In experiments on unstrained Y2Al3Si2 (C2/m), the volume is 19.11 Å³/atom (293 K, diffraction). PBEsol predicts that Y2Al3Si2 (space group C2/m, No. 12) (-3.6% (100) biaxial strain) has a V/N of 17.7 Å3/atom. HSE06 gives Na2MnSiSe4 (space group P-4, No. 81) (+0.5% (100) biaxial strain) a magnetic moment of 0.00 μB/atom. HSE06 gives MnTiSb2 (space group P-3m1, No. 164) a magnetic moment of 1.20 μB/atom. Experiment gives unstrained GeO2 (rutile, P42/mnm) a band gap of 4.6 eV (single crystal, spectroscopic ellipsometry). r2SCAN predicts that α-cristobalite GeO2 (space group P41212, No. 92) (+2.4% (100) biaxial strain) has a calculated bandgap energy of 4.08 eV. r2SCAN+D3(BJ) gives HfZrSeTe5 (space group Pm) an E_form of -0.84 eV atom⁻¹. PBEsol gives Nb4W2Mo3 (space group P-3m1, No. 164) (-0.5% (0001) biaxial strain) a V/N of 16.2 Å3/atom. WC gives In4NPBi2 (space group P3m1) (at 8 GPa) (remark: doubtful) a density of states within about 0.2 eV of the Fermi energy of 0.363 states/eV per atom. r2SCAN predicts that CaZn7O12 (space group Im-3, No. 204) (+3% (001) biaxial strain) (remark: doubtful) has a strain energy of 10.60 meV/atom. rev-vdW-DF2 gives In2GaTe2S (space group P4mm, No. 99) (P = 1 GPa) a V/N of 27.9 Å3/atom. SevenNet-l3i5 (machine-learned potential) gives ordered Mg0.5Zn0.5S (space group P-4m2, No. 115) (+0.75% (001) biaxial strain) a V/N of 21.8 Å3/atom. LDA predicts that Pd3TiTeSe7 (space group Cm, No. 8) (in the unit cell of Pt3TiTeSe7) has a calculated bandgap energy of 0.00 eV. PBEsol predicts that Ti7In4 (space group R-3m) (+1% uniaxial strain along [0001], other dimensions held) has a calculated bandgap energy of 0.00 eV. PET-OMAD-S (machine-learned potential) gives Ag12In3Bi (space group Im-3m, No. 229) (remark: without LO-TO splitting) a highest Γ-point phonon frequency of 148 cm-1. mBJ predicts that LiVSe2 (space group R3m) (+1.5% biaxial strain in the (0001) plane, other dimensions held) has an electron effective mass m* of 0.93 m_0. DD-PBE0 gives CaTiSiGeO7 (space group P1) (on the lattice of CaZrSiGeO7) a calculated bandgap energy of 5.14 eV. BLYP predicts that Cr8Ni (space group I4/mmm, No. 139) has a density of states within about 0.2 eV of the Fermi energy of 1.257 states/eV per atom.